First-principles data

## Fr1 Hg1 Li1 S2 in No. 119
r2SCAN results
total (electronic + ionic) dielectric constant: 13.3

## SrO2 in Immm, at 5 GPa
HSE06 results
calculated bandgap: 4.35 eV

## Rh7 Sn1 in No. 225
HSE06 results
remark: without LO-TO splitting
highest optical phonon frequency at Γ: 259 cm-1

## half-Heusler LiMgBi in F-43m
GLLB-SC results
calculated bandgap: 1.48 eV
experiment: band gap 0.4 eV (antifluorite type)

## SnO2 in Pbca
rigid-ion Morse (force field) results
volume per atom: 12.4 Å³ per atom
experiment: SnO2 (P42/mnm): volume 11.97 Å³/atom (diffraction)

## In7 Sb2 in No. 162
PBEsol results
calculated bandgap: 0.00 eV

## Na2InGaSe4 in I-4
PBEsol results
electron effective mass m*: 0.20 m_0

## HfO2 in Pca21, +1.2% shear strain between [100] and [010]
r2SCAN results
remark: without LO-TO splitting
highest optical phonon frequency at Γ: 742 cm-1
experiment: unstrained HfO2 (P21/c): highest zone-centre phonon 773 cm⁻¹ (Raman scattering)

## Li1 Ni1 Sc1 Si1 in No. 216, -1.2% biaxial strain in the (001) plane
r2SCAN results
remark: without LO-TO splitting
highest optical phonon frequency at Γ: 464 cm-1

## Mg2OS in Pmmn, at 4 GPa
mBJ results
calculated bandgap: 4.75 eV

## AcF2I in P-3m1, -0.8% uniaxial strain along [1-100]
HSE06+D3(BJ) results
calculated bandgap: 5.30 eV

## Sn3Si7 in I-4m2, at 1.5 GPa
MS0 results
calculated bandgap: 0.00 eV

## Cu4 K4 S3 Se1 in No. 44, +2.4% biaxial strain in the (010) plane
PBEsol results
lowest zone-center optical phonon frequency (negative if imaginary): 57.58 cm-1

## Al2 Co1 Ni3 in No. 10
r2SCAN results
⟨dNN⟩ (Al site, 12-fold coordination): 2.554 Å

## Al2 Ga1 Pd1 Sr2 in No. 187
HSE06 results
remark: doubtful: it includes the strain energy of another functional's geometry
E_form: -0.51 eV atom⁻¹

## Ga2 In1 P3 in No. 21
PET-MAD-S 1.6+D3(BJ) (machine-learned potential) results
E_form: -0.44 eV atom⁻¹

## Al3 Ga1 N4 in No. 38
PBEsol on HSE06 bands+SOC results
orientation-averaged electron mobility at 300 K: 599.3 cm² V⁻¹ s⁻¹
μn (∥ stress, 300 K): 546.5 cm² V⁻¹ s⁻¹
mean electron mobility transverse to the applied stress at 300 K: 625.8 cm² V⁻¹ s⁻¹
isotropically averaged hole mobility (T = 300 K): 62.58 cm² V⁻¹ s⁻¹
longitudinal hole mobility μh (along the stress, T = 300 K): 135.5 cm² V⁻¹ s⁻¹
300 K mobility of holes averaged over directions perpendicular to the stress: 26.12 cm² V⁻¹ s⁻¹
experiment: Al0.75Ga0.25N (alloy, P63mc): electron mobility 24 cm²/(V s) (film, 7.3e+18 carriers per cm³, n-type, Si-doped)

## beta-Al₂TiO₅, -2.4% uniaxial strain along [010]
PBEsol results
volume per atom: 10.0 Å³ per atom

## Nb3 S8 Ta1 in No. 12
r²SCAN+D3(BJ) results
remark: without LO-TO splitting
highest optical phonon frequency at Γ: 397 cm-1

## Ag2 Au2 Sb1 Sn1 in No. 99
PBEsol results
remark: without LO-TO splitting
highest optical phonon frequency at Γ: 145 cm-1

## Bi1 In1 O2 S1 in No. 99, on the lattice of BiGaO2S
r2SCAN results
lowest zone-center optical phonon frequency (negative if imaginary): 103.7 cm-1
⟨ε∞⟩: 6.481
long-wavelength index of refraction (isotropic average): 2.546
double refraction (ne − no): -0.307

## Al1 In2 N4 Sc1 in No. 82
r2SCAN results
calculated min. direct gap: 2.293 eV

## Ag1 Cs1 Mg1 Te2 in No. 119, -1.5% uniaxial strain along [100]
PBEsol+D3 results
E(ε) − E(0): 1.004 meV atom⁻¹
uniaxial stress σ (positive in tension): -0.709 GPa

## KAuC2 in P4/mmm
AFQMC results
energy of cohesion: 4.721 eV atom⁻¹